DFT results

crystal & symmetry & case & theory & remark & result & measured \\
\hline
B$_2$NAs & P$\bar{4}$m2 & -0.8% uniaxial strain along [001] & DFT (r2SCAN) & doubtful: the gap is so narrow that the bands may be crossed or inverted & calculated E$_{gap}$ 0.14 eV & - \\
YInCO & P63mc & - & hybrid DFT (HSE06) & - & incompressibility 138 GPa & - \\
ordered Sn$_{0.5}$Si$_{0.5}$O$_2$ & Cmmm & +2% uniaxial strain along [001], other dimensions held & DFT (PBEsol) & - & E$_{strained}$ − E$_{unstrained}$ 5.539 meV/atom; longitudinal stress in uniaxial tension (+) or compression (−) 9.140 GPa & - \\
Ti2PtAl3 & P3m1 & - & DFT (PBEsol) & - & lowest Γ-point phonon frequency excluding acoustic modes (imaginary reported as negative) 55.59 cm⁻¹ & - \\
Pt$_2$NaSe$_3$ & R$\bar{3}$m & - & r2SCAN0 & - & calculated lowest direct band-gap energy E$_{dir}$ 2.215 eV & - \\
alpha-diplatinum silicide & - & - & rev-vdW-DF2 & - & lowest Γ-point phonon frequency excluding acoustic modes (imaginary reported as negative) 132.8 cm⁻¹ & - \\
InCu$_5$P & P4/mmm & - & DFT (LDA) & - & electronic density of states near the Fermi level (within about 0.2 eV) 0.282 states/eV per atom & - \\
Sn2AsI & R-3m & - & DFT (r2SCAN) & - & D$_{calc}$ 5.885 g/cc; average nearest-neighbor distance 3.037 Å; unit-cell parameter a 4.321 Å; unit-cell edge length c 22.99 Å; mean distance between the tin site and the 3 closest atoms 2.911 Å & - \\
GaTi$_2$N & R3m & - & hybrid DFT (HSE06) & doubtful: it includes the strain energy of another functional's geometry & energy per atom referenced to the P63/mmc structure 28.82 meV/atom & - \\
Ga7As4Sb3 & R3m & at 8 GPa & HISS & - & calculated E$_{gap}$ 0.99 eV & - \\
ZnMgSiO$_4$ & Cmc2$_1$ & - & hybrid DFT (HSE06) & doubtful: the cell and its end members may not have kept one structure & ΔE$_{mix}$ vs. Cmc21 Mg$_2$SiO$_4$ and Cmc21 Zn$_2$SiO$_4$ 0.888 meV/atom & - \\
Mg2Sn2P3As & C2 & - & PBEsol+D3(BJ) & - & volume per atom 24.8 Å^3/atom & - \\
BaGeN$_2$ & P4/nmm & - & DFT (r2SCAN) & - & electronic density of states near the Fermi level (within about 0.2 eV) 0.233 states/eV per atom & - \\
InSc$_2$Te$_2$S$_2$ & C2/m & - & TM & doubtful: it includes the strain energy of another functional's geometry & ΔE$_{mix}$ vs. C2/m Sc$_3$Te$_2$S$_2$ and C2/m In$_3$Te$_2$S$_2$ 43.95 meV/atom & - \\
PbSnLi$_2$Br$_6$ & Pm & - & DFT (PBEsol) & - & direction-averaged optical dielectric constant 4.155; direction-averaged n(0) 2.038 & - \\
In$_2$Sc$_2$YN$_5$ & I4/mmm & - & hybrid DFT (HSE06) & - & volume per atom 12.5 Å^3/atom & - \\
Ag$_3$Cu$_5$ & Amm2 & - & EAM (force field) & - & lowest Γ-point phonon frequency excluding acoustic modes (imaginary reported as negative) 49.62 cm⁻¹ & - \\
RhGe2 & Fm-3m & on the lattice of RhSn2 & DFT (r2SCAN) & - & average nearest-neighbor distance 2.748 Å; mean distance between the germanium site and the 4 closest atoms 2.748 Å & - \\
ordered RbSi$_{0.5}$Ge$_{0.5}$H$_3$ & Pm & - & HISS & - & orientationally averaged effective hole mass (harmonic average) 1.034 m0; isotropic shear modulus μ (Hill approximation) 6.64 GPa; Young's modulus E in the Hill approximation 16.59 GPa; maximum phonon frequency at Γ (simulation cell) 2006 cm⁻¹; ΔE$_{mix}$ vs. P21/m RbSiH$_3$ and P21/m RbGeH$_3$ 0.200 meV/atom; ν$_H$ 0.249 & - \\
Al$_4$InN$_2$P$_3$ & R3m & +3% biaxial strain in the (10-10) plane & hybrid DFT (HSE06) & - & calculated E$_{gap}$ 0.15 eV & - \\
HfCrPt4 & Pmmm & on the lattice of HfMoPt4 & WC & - & total magnetic moment per atom 0.34 Bohr magnetons per atom & - \\
MgGe5 & P-62m & - & hybrid DFT (HSE06) & - & volume per atom 18.8 Å^3/atom & - \\
Sc$_4$Ba$_3$O$_9$ & R$\bar{3}$ & - & DFT (PBEsol) & - & calculated lowest direct band-gap energy E$_{dir}$ 3.663 eV & - \\
ordered Mg$_{0.75}$Cd$_{0.25}$Te & P$\bar{4}$3m & -0.5% uniaxial strain along [111] & PET-MAD-S 1.6 (machine-learned potential) & - & E$_{strained}$ − E$_{unstrained}$ 0.099 meV/atom; longitudinal stress in uniaxial tension (+) or compression (−) -0.209 GPa & - \\
Cs2ZrCl6 & P-3m1 & +1.5% uniaxial strain along [1-100] & hybrid DFT (HSE06) & without LO-TO splitting & ω$_{max}$(Γ) 320 cm⁻¹ & - \\
Na3HF2 & Immm & +1.6% uniaxial strain along [001], other dimensions held & DFT (r2SCAN) & - & E$_{strained}$ − E$_{unstrained}$ 0.773 meV/atom; longitudinal stress in uniaxial tension (+) or compression (−) 1.215 GPa & - \\
AlGaTe3 & Cmc21 & - & PET-OMat-S+D3(BJ) (machine-learned potential) & - & isotropic shear modulus μ (Hill approximation) 15.55 GPa; Young's modulus E in the Hill approximation 40.01 GPa; ν$_H$ 0.286 & - \\
AuNi & P4/nmm & - & PBEsol+DMFT & - & max. long-lived d moment (PM state) 0.415 μ_B; largest instantaneous d-shell magnetic moment 1.032 μ_B; mass enhancement m*/m 2.735 & - \\
HP3-silicon disulfide & - & +1.6% biaxial strain in the (100) plane & MACE-MPA-0 (machine-learned potential) & - & volume per atom 23.8 Å^3/atom & unstrained SiS2 (I-42d): volume = 21.34 Å³/atom (diffraction) \\
MnCa$_2$I$_6$ & P$\bar{3}$1m & - & r2SCAN+rVV10 & without LO-TO splitting & ω$_{max}$(Γ) 204 cm⁻¹ & - \\
LiNaTe & P4$_2$/mmc & - & PET-MAD-S 1.6 (machine-learned potential) & - & single-crystal elastic constant C44 9.67 GPa; ν$_H$ 0.290; longitudinal acoustic velocity (polycrystalline average) 3.530 km/s; S-wave velocity of the polycrystalline material 1.919 km/s; Debye temperature Θ$_D$ from the average sound velocity 210.6 K & - \\
SrZn2P2 & I4/mmm & - & DFT (PBEsol) & - & heat of formation -0.63 eV per atom & - \\